Computed values

Formula  Symmetry  Case  observed  Method  Remark  Result
tetragonal RuCoNiAl3  P4mm, No. 99  -  -  PET-OMAD-S (machine-learned potential)  without LO-TO splitting  highest optical phonon frequency at Γ 381 cm^-1
cubic LiF  Fm-3m, No. 225  uniaxial strain ∥ [001]: +3%, transverse dimensions constant  unstrained LiF (Fm-3m): band gap 13.6 eV (direct)  PBEsol  -  computed minimum vertical band gap 8.779 eV
trigonal GaInP2  P3m1, No. 156  -  -  PET-OMAD-S (machine-learned potential)  -  incompressibility 69 GPa
tetragonal Ti2RuCu  P4mm, No. 99  -  -  PET-OMat-S (machine-learned potential)  -  incompressibility 152 GPa
cubic Hf3TiN4  Pm-3m, No. 221  -  -  revPBE  -  N(E) within ~0.4 eV of E_F 0.364 states/eV per atom
3C-SiC  -  uniaxial strain ε = +0.8% along [110]  unstrained SiC (3C, F-43m): hole mass 0.45 m_e  LDA  -  orientationally averaged effective hole mass (harmonic average) 0.500 m₀; total energy per atom referenced to zero strain 0.914 meV/atom; axial stress under uniaxial loading (tensile positive) 3.677 GPa
zinc-blende BP  -  -2.4% (001) biaxial strain  -  r2SCAN  -  orientationally averaged effective hole mass (harmonic average) 0.252 m₀
tetragonal Ge2Sn  I41/amd, No. 141  -  -  PET-OMAD-S (machine-learned potential)  -  incompressibility 53 GPa
1T-SnS2  -  +1% biaxial (0001) strain at constant perpendicular cell length  -  PBEsol+D3(BJ)  -  orientationally averaged effective hole mass (harmonic average) 0.409 m₀
tetragonal Ti2NbCN2  I4/mmm, No. 139  constrained to the Ti2HfCN2 lattice  -  r2SCAN  -  N(E) within ~0.2 eV of E_F 0.366 states/eV per atom; direction-averaged Drude plasma frequency 6.261 eV; bare in-plane plasma frequency ω_p,ab 7.047 eV; intraband plasma energy for polarisation parallel to the c axis 4.276 eV; orientation-averaged ρλ product 8.480 10⁻¹⁶ Ω m²; bulk resistivity × MFP, basal plane 6.805 10⁻¹⁶ Ω m²
rorisite (CaFCl)  P4/nmm  -  -  HSEsol  -  computed minimum vertical band gap 7.131 eV
cubic Mo  Im-3m, No. 229  -  plasma energy 7.46 eV (Drude fit by eye to infrared optical constants); Mo (Im-3m): product of resistivity and mean free path 7.7 10⁻¹⁶ Ω m² (film, 295 K, by Fuchs' model, Fuchs-Sondheimer fit of resistivity against thickness)  PBEsol  -  N(E) within ~0.2 eV of E_F 0.621 states/eV per atom; average v_F 7.984 10⁵ m/s; direction-averaged Drude plasma frequency 8.758 eV; orientation-averaged ρλ product 5.980 10⁻¹⁶ Ω m²
zinc-blende ZnS  F-43m  at 4.5 GPa  ZnS (cubic, F-43m): thermal conductivity 27 W/(m K) (single crystal, undoped)  PET-OMAD-S (machine-learned potential)  -  directionally averaged lattice thermal conductivity κ_L at 300 K 44.94 W/(m·K); average lattice thermal conductivity of the isotopically pure crystal at 300 K 53.21 W/(m·K)
B2 TiRu  Pm-3m  +2% biaxial strain in the (110) plane  -  PBEsol  -  mass per unit volume 8.554 g cm⁻³; average distance from each atom to its closest neighbor 2.626 Å; distance from ruthenium to the closest atom in its first coordination shell 2.626 Å; longest center-to-vertex distance in the Ru coordination polyhedron 2.691 Å; strain component in the direction normal to (110) -1.686 %
tetragonal TiTaAl2  P4/mmm, No. 123  -  -  PBEsol  -  lowest zone-centre optic mode frequency (negative when imaginary) 132.9 cm^-1; phonon-induced electrical resistivity parallel to the basal plane at 300 K 15.83 μΩ-cm; phonon contribution to the c-axis resistivity at 300 K 16.90 μΩ-cm; electron-phonon coupling strength λ 0.383; electron mean free path (EMFP) at 300 K 6.929 nm
B2 ScCu  -  -  -  PBEsol  -  intrinsic resistivity at 300 K 21 μΩ-cm
gamma-MoC  P-6m2  -  -  PBE+SOC  -  N(E) within ~0.2 eV of E_F 0.218 states/eV per atom; average v_F 5.477 10⁵ m/s
rock-salt LiH  -  -  volume 8.16 Å³/atom (diffraction)  PBEsol  -  cell volume per atom 8 Å3/atom
tetragonal B2NAs  P-4m2, No. 115  -  -  GFN1-xTB (tight binding)  -  computed bandgap energy 2.1 eV
hexagonal HfWRuC  P-6m2, No. 187  -  -  r2SCAN+SOC  -  N(E) within ~0.2 eV of E_F 0.444 states/eV per atom
rhombohedral ZnSiN2  R3m, No. 160  -4.5% (0001) biaxial strain  -  HSE06@PBE  -  computed minimum vertical band gap 2.399 eV
cubic BeTe  F-43m, No. 216  -  -  PBEsol  -  Poisson's ratio (Voigt–Reuss–Hill average) 0.223; longitudinal wave speed c_L in a polycrystal 4.746 km s⁻¹; v_t (polycrystal) 2.833 km s⁻¹; θ_D from elastic constants 332.8 K
cubic InP  F-43m, No. 216  +0.75% (001) biaxial strain  -  Vashishta (force field)  -  total energy per atom referenced to zero strain 0.832 meV/atom; mean biaxial stress (tension positive) 0.699 GPa
rhombohedral B2AsSb  R3m, No. 160  -  -  HSE06@PBE  -  computed bandgap energy 1.3 eV